We ran PBEsol on a Fe_Ga center (site 2 of 4) in AlGa4InN6 (P3m1, no. 156) (8.33% Fe-doped) and found that its lattice constant a is 3.224 Å, its unit-cell parameter c is 15.82 Å, its average bond length at the dopant site (4 nearest neighbors) is 1.971 Å and its ΔV/V (per-atom volumes) is 0.092 %.

When Ni5Pt2 (R-3m, no. 166) is calculated with PBEsol, the lattice constant a is 2.613 Å and the unit-cell parameter c is 42.84 Å.

As measured, MgB2H8 (P42nm) has a = 5.436, c = 6.147 Å (δ) and a density of 0.987 g/cm³ (δ). When MgB2H8 (P42nm) is calculated with r²SCAN, the lattice constant a is 5.767 Å, the unit-cell parameter c is 5.595 Å, the mass per unit volume is 0.964 g/cm^3, the average distance from each atom to its closest neighbor is 1.288 Å and the average distance from Mg to its 12 nearest neighbors is 2.218 Å.

When CoNiAl2 (Pmc21) is calculated with PBEsol, the lattice constant a is 4.021 Å, the unit-cell parameter b is 4.924 Å, the unit-cell parameter c is 4.784 Å, the mass per unit volume is 6.016 g/cm^3, the average distance from each atom to its closest neighbor is 2.416 Å and the separation of the closest pair of atoms is 2.401 Å.

When a Bi_Mg center in FeMg2SrH8 (P-3m1, no. 164) (1 of 6 replaced) is calculated with PBE, the lattice constant a is 4.542 Å, the unit-cell parameter c is 6.739 Å, the average distance from the dopant atom to the nearest neighboring atom is 2.383 Å and the ΔV/V (per-atom volumes) is 4.963 %.

We ran PBE on a thin (001)-oriented layer of FeNi (around 9 Å thick, {110} surface in the parent cubic setting) and found that its lattice constant a is 5.025 Å, its unit-cell parameter b is 7.233 Å, its average distance from each atom to its closest neighbor is 2.426 Å and its height difference Δz between the highest and lowest atoms is 7.341 Å.

We ran PBEsol on a S_N center (site 3 of 5) in CrMoNb3N5 (P3m1, no. 156) (20% S-doped) and found that its lattice constant a is 2.921 Å, its unit-cell parameter c is 14.60 Å, its average bond length at the dopant site (6 nearest neighbors) is 2.470 Å and its ΔV/V (per-atom volumes) is 7.944 %.

We ran PBEsol on ordered In0.75Ga0.25N (Pm, no. 6) and found that its lattice constant a is 5.586 Å, its unit-cell parameter b is 3.438 Å, its unit-cell parameter c is 5.989 Å, its mass per unit volume is 6.788 g/cm^3, its average distance from each atom to its closest neighbor is 2.049 Å and its ∠(a, c) of the conventional cell is 90.10 degrees.

When a Si_Al center (site 2 of 4) in Al2InN3 (P3m1, no. 156) (1 of 12 replaced) is calculated with r²SCAN, the lattice constant a is 3.227 Å, the unit-cell parameter c is 15.97 Å, the average bond length at the dopant site (4 nearest neighbors) is 1.805 Å and the ΔV/V (per-atom volumes) is -0.441 %.

As measured, SnAuSc (F-43m) has a = 6.419 Å (X-ray diffraction). We ran r²SCAN on half-Heusler SnAuSc (F-43m, no. 216) and found that its lattice constant a is 6.464 Å, its mass per unit volume is 8.867 g/cm^3, its average distance from each atom to its closest neighbor is 2.799 Å and its average distance from Sn to its 4 nearest neighbors is 2.799 Å.

When a Sn_Sb center in pyrargyrite (Ag3SbS3) (1 of 6 replaced) is calculated with r²SCAN, the lattice constant a is 10.84 Å, the unit-cell parameter c is 9.347 Å, the average bond length at the dopant site (3 nearest neighbors) is 2.545 Å and the ΔV/V (per-atom volumes) is -0.907 %.

We ran PBEsol on a Cd_Ga center in D019 GaFe3 (1 of 6 replaced) and found that its lattice constant a is 5.139 Å, its unit-cell parameter c is 4.138 Å, its average bond length at the dopant site (12 nearest neighbors) is 2.627 Å and its ΔV/V (per-atom volumes) is 2.474 %.

Experimentally, InSb (F-43m) has a = 6.49 Å (zincblende, 298 K) and a density of 5.77 g/cm³ (300 K). We ran LDA on zinc-blende InSb (F-43m) and found that its lattice constant a is 6.461 Å, its mass per unit volume is 5.825 g/cm^3, its average distance from each atom to its closest neighbor is 2.798 Å and its average distance from Sb to its 4 nearest neighbors is 2.798 Å.

We ran PBEsol on a Fe_Ni center (site 3 of 3) in Ni3TeO6 (R3, no. 146) (1 of 12 replaced) and found that its lattice constant a is 5.077 Å, its unit-cell parameter c is 13.79 Å, its average bond length at the dopant site (6 nearest neighbors) is 2.055 Å and its ΔV/V (per-atom volumes) is 0.712 %.

We ran r²SCAN on Si substituting for Ge in Bi2GeO5 (Cmc21) (1 in 4) and found that its lattice constant a is 15.60 Å, its unit-cell parameter b is 5.512 Å, its unit-cell parameter c is 5.397 Å, its average bond length at the dopant site (4 nearest neighbors) is 1.642 Å and its ΔV/V (per-atom volumes) is -0.988 %.

We ran PBEsol on a Se_Sb center (next to 4 Nb and 2 Ta) in ordered Ta0.5Nb0.5Sb (Imm2, no. 44) (10% Se-doped) and found that its lattice constant a is 3.665 Å, its unit-cell parameter b is 3.679 Å, its unit-cell parameter c is 12.07 Å, its average bond length at the dopant site (6 nearest neighbors) is 2.654 Å and its ΔV/V (per-atom volumes) is -1.651 %.

When SnZn2GeO6 (R3, no. 146) is calculated with PBE, the lattice constant a is 5.222 Å and the unit-cell parameter c is 13.77 Å.

When ordered Cd0.5Zn0.5Te (R3m, no. 160) is calculated with PBE, the lattice constant a is 4.521 Å and the unit-cell parameter c is 22.27 Å.

When Sn4Ge3 (C2/m, no. 12) is calculated with PBEsol, the lattice constant a is 13.11 Å, the unit-cell parameter b is 4.234 Å, the unit-cell parameter c is 6.722 Å, the mass per unit volume is 6.829 g/cm^3, the average distance from each atom to its closest neighbor is 2.880 Å and the ∠(a, c) of the conventional cell is 115.4 degrees.

As measured, VSO5 (P4/n) has a = 6.261, c = 4.101 Å (diffraction). We ran r²SCAN on α-VSO5 (P4/n) and found that its lattice constant a is 6.258 Å and its unit-cell parameter c is 3.992 Å.

When CrMn2O4 (C2/c, no. 15) is calculated with r²SCAN, the lattice constant a is 8.259 Å, the unit-cell parameter b is 8.327 Å and the unit-cell parameter c is 6.003 Å.

When a Se_Sb center in Al2Ga2As3Sb (Pmm2, no. 25) (1 of 4 replaced) is calculated with PBEsol, the lattice constant a is 4.093 Å, the unit-cell parameter b is 8.149 Å, the unit-cell parameter c is 5.792 Å, the average bond length at the dopant site (4 nearest neighbors) is 2.569 Å and the ΔV/V (per-atom volumes) is -0.430 %.

We ran PBEsol on Al5W (P6_322, no. 182) and found that its lattice constant a is 4.874 Å and its unit-cell parameter c is 8.820 Å.

We ran PBE on a Zn_Al center in B2 AlCo (Pm-3m, no. 221) (25% Zn-doped) and found that its lattice constant a is 2.857 Å, its average bond length at the dopant site (8 nearest neighbors) is 2.474 Å and its ΔV/V (per-atom volumes) is 0.477 %.

When VOClBr (Imm2, no. 44) is calculated with PBE+D3(BJ), the lattice constant a is 3.547 Å, the unit-cell parameter b is 3.598 Å, the unit-cell parameter c is 12.23 Å, the mass per unit volume is 3.877 g/cm^3, the average distance from each atom to its closest neighbor is 2.133 Å and the average layer-to-layer distance is 6.117 Å.

When NbScSi4 (I4/mmm, no. 139) is calculated with PBEsol, the lattice constant a is 5.092 Å and the unit-cell parameter c is 7.926 Å.

Experiment gives Al2Ru (Fddd) a = 4.716, b = 8.011, c = 8.788 Å (powder, X-ray Rietveld refinement, on the paper's own axes). We ran PBEsol on TiSi2-type Al2Ru and found that its lattice constant a is 4.702 Å, its unit-cell parameter b is 7.976 Å and its unit-cell parameter c is 8.772 Å.

We ran PBEsol on AlIn2Sc2N5 (R3m, no. 160) and found that its lattice constant a is 3.173 Å, its unit-cell parameter c is 38.40 Å, its mass per unit volume is 6.199 g/cm^3, its average distance from each atom to its closest neighbor is 2.207 Å and its average distance from Al to its 6 nearest neighbors is 2.141 Å.

In the lab, SnS (Pnma) shows a = 11.188, b = 3.977, c = 4.318 Å (295 K, powder XRD, on the paper's own axes) and a density of 5.197 g/cm³ (herzenbergite, calculated from X-ray cell). We ran PBE on orthorhombic SnS (Pnma, no. 62) and found that its lattice constant a is 11.47 Å, its unit-cell parameter b is 4.025 Å, its unit-cell parameter c is 4.424 Å, its mass per unit volume is 4.901 g/cm^3, its average distance from each atom to its closest neighbor is 2.651 Å and its separation of the closest pair of atoms is 2.651 Å.

We ran PBE on an In_Ba center (site 2 of 2) in HfZr2Ba3O9 (P-3m1, no. 164) (1 of 6 replaced) and found that its lattice constant a is 5.969 Å, its unit-cell parameter c is 7.274 Å, its average bond length at the dopant site (12 nearest neighbors) is 2.974 Å and its ΔV/V (per-atom volumes) is -0.538 %.

When ScInN2 (P4/mmm) is calculated with PBEsol, the lattice constant a is 3.220 Å, the unit-cell parameter c is 4.607 Å, the mass per unit volume is 6.529 g/cm^3, the average distance from each atom to its closest neighbor is 2.277 Å and the separation of the closest pair of atoms is 2.277 Å.

We ran r²SCAN on a Sn_Sb center in gray antimony (Sb) (1 of 32 replaced) and found that its lattice constant a is 4.326 Å, its unit-cell parameter c is 11.65 Å, its average bond length at the dopant site (3 nearest neighbors) is 2.940 Å and its ΔV/V (per-atom volumes) is -0.582 %.